Calculated properties

## WICl₂ (Cmcm, no. 63)
r²SCAN+U+rVV10 results
density ρ: 5.09 g cm⁻³

## Mg₂TiO₄ (magnesium orthotitanate) (Imma, no. 74)
DD-r²SCANH results
lowest direct band-to-band transition energy minus band gap in DD-r2SCANH: 0.01 eV

## LiCoCrO₃(PO₄) (P1, no. 1)
r²SCAN+U results
E_f: -2.00 eV atom⁻¹

## alpha-lead tin fluoride (P4/nmm, no. 129)
r²SCAN+rVV10 results
volume: 15.6 Å^3/atom

## SrBiO₂Br (I4mm, no. 107)
r²SCAN+rVV10 results
density ρ: 6.57 g cm⁻³
energy relative to the most stable decomposition products: 45 meV per atom
cohesive energy: 4.45 eV atom⁻¹

## Ca₂CoAlO₅ (P1, no. 1)
r²SCAN+U results
density ρ: 3.86 g cm⁻³
energy relative to the most stable decomposition products: 36 meV per atom

## CaZrF6 (P21/m)
r²SCAN+rVV10 results
volume: 11.7 Å^3/atom

## KSrZr2F11 (Immm)
DFT (r2SCAN) results
net spin moment: 0.00 μB/atom

## LiTiVO₄ (Imma, no. 74), element: Li
DFT (r2SCAN) results
maximum strain on full Li insertion: 1.9 %
average Li insertion potential: 1.64 V
interstitial lithium storage capacity: 152 mAh/g

## CsNbF6 (R-3)
r²SCAN0 results
calculated energy band gap: 9.08 eV

## SrBeF₄ (strontium fluoroberyllate) (I4₁/amd, no. 141)
r²SCAN0 results
volume: 13.6 Å^3/atom

## FeTe (iron telluride) (I4̄m2, no. 119)
r²SCAN+rVV10 results
calculated energy band gap: 0.56 eV

## LuBiF₆ (P2₁/m, no. 11)
DD-r²SCANH with spin-orbit coupling results
calculated energy band gap: 7.74 eV

## KIOF₄ (Cm, no. 8)
G0W0 with spin-orbit coupling results
calculated energy band gap: 8.70 eV

## CsAlAs₂S₅ (C222₁, no. 20)
hybrid DFT (HSE06) results
calculated energy band gap: 3.22 eV

## Li₂ZnO₂ (P4₂/nmc, no. 137)
r²SCANh results
E_f: -1.84 eV atom⁻¹

## CrWO3(OH)3 (R3)
DFT (r2SCAN) results
E_f: -1.80 eV atom⁻¹

## EuBiO4 (P2/c)
r²SCAN+rVV10 results
net spin moment: 0.00 μB/atom

## Li₂EuSb₂ (P4/nmm, no. 129)
DFT (PBE) results
volume: 24.0 Å^3/atom

## BaHf₂O₅ (I4/mcm, no. 140)
DFT (r2SCAN) results
density ρ: 8.83 g cm⁻³
energy relative to the most stable decomposition products: 239 meV per atom
cohesive energy: 7.11 eV atom⁻¹

## UOs2Be2 (I4/mmm)
DFT (r2SCAN) results
maximum on-site magnetic moment: 1.96 μ_B
saturation magnetisation μ_0M_s: 0.29 T
absolute DOS spin polarization at EF: 67 %
ferromagnetic stabilization energy relative to the lowest competing magnetic order: 5 meV per magnetic atom

## Ag₃Cr₂F₁₂ (P3̄1m, no. 162)
r²SCAN+U results
net spin moment: 0.18 μB/atom

## Pb3SnTe4 (P4/mmm)
DFT (r2SCAN) results
density ρ: 7.57 g cm⁻³
energy relative to the most stable decomposition products: 5 meV per atom
cohesive energy: 3.04 eV atom⁻¹

## L21 Co₂HfSi
r²SCAN+rVV10 results
calculated energy band gap: 0.00 eV

## Sr₂Ca₃N₆ (C2/m, no. 12)
DFT (r2SCAN) results
volume: 18.2 Å^3/atom

## LiFeSi₂O₆ (P4̄, no. 81)
r²SCAN+U results
E_f: -2.58 eV atom⁻¹

## YOBr (P4/nmm), orbitals: Br O Y
r²SCAN+D4 results
Y d character at the conduction band minimum of the free-standing monolayer: 39 %

## GeSi₄ (I4₁/a, no. 88)
DFT (r2SCAN) results
E_f: 0.00 eV atom⁻¹

## HgHfF₆ (R3̄, no. 148)
r²SCAN0 results
E_f: -3.22 eV atom⁻¹

## CsCoFeO4 (P312), transition: Néel
PBE force theorem, mean field results
T_N (MFA, magnetic force theorem): 2631 K

## (H3O)V4O10 (Pc)
r²SCAN+U results
maximum on-site magnetic moment: 0.66 μ_B
saturation magnetisation μ_0M_s: 0.00 T
ferromagnetic stabilization energy relative to the lowest competing magnetic order: -10 meV per magnetic atom

## MnCoGa₂ (P3̄m1, no. 164)
DFT (r2SCAN) results
maximum on-site magnetic moment: 3.54 μ_B
saturation magnetisation μ_0M_s: 0.00 T
absolute DOS spin polarization at EF: 0.0 %
ferromagnetic stabilization energy relative to the lowest competing magnetic order: -11.7 meV per magnetic atom
experimental value: MnCoGa2 (Fm-3m): saturation moment per atom = 0.335 μB (5 K, magnetometry)